{"formula": "wurtzite BeO", "sg": "P63mc", "xc": "revPBE", "ε_s": 7.5, "experiment": "static permittivity 6.5 (wurtzite, 293 K, at 1 MHz)"}
{"formula": "spinel CdCr₂S₄", "xc": "HSEsol", "ε_s": 10.1, "experiment": "static permittivity 9.79 (spinel, 300 K)"}
{"formula": "corundum-type Mg₄Ta₂O₉", "xc": "DFT-PBEsol", "ε_s": 12.5, "experiment": "static permittivity 14 (ceramic, sintered at 1200 C)"}
{"formula": "1T-ZrS₂", "xc": "HSE06+D3", "ε_s": 27.9, "experiment": "static permittivity 34.5 (in the basal plane, infrared reflectivity)"}
{"formula": "CdO", "sg": "Fm3̄m", "xc": "B3LYP", "ε_s": 21.2, "experiment": "static permittivity 21.9"}
{"formula": "Ca₄GdO(BO₃)₃", "sg": "Cm", "xc": "DFT-PBE", "ε_s": 12.0, "experiment": "static permittivity 10.5 (along a, free permittivity ε11)"}
{"formula": "double perovskite Ba₂CoWO₆", "xc": "PBEsol+U", "remark": "on the crystal relaxed again in that", "ε_s": 20.6, "experiment": "Ba(Co0.5W0.5)O3 (alloy, Fm-3m): static permittivity 19 (ceramic, at microwave frequency)"}
{"formula": "B2 CsI", "xc": "r²SCANh", "ε_s": 7.1, "experiment": "static permittivity 6.54 (290 K)"}
{"formula": "Mn₄Nb₂O₉", "sg": "P3̄c1", "xc": "BLYP", "ε_s": 27.1, "experiment": "static permittivity 16 (at microwave frequency)"}
{"formula": "scheelite-type PbMoO₄", "xc": "HSE06+D3", "remark": "D3 may have made this false", "ε_s": 26.4, "experiment": "static permittivity 40.6 (tetragonal, along c)"}
{"formula": "monoclinic NiWO₄", "xc": "r²SCAN+D4, with HSE06's ε∞", "ε_s": 14.8, "experiment": "static permittivity 19.7 (298 K, epsilon33 component, 5-500 kHz)"}
{"formula": "diopside (CaMgSi₂O₆)", "sg": "C2/c", "xc": "r²SCAN0", "ε_s": 7.7, "experiment": "static permittivity 7.16 (diopside)"}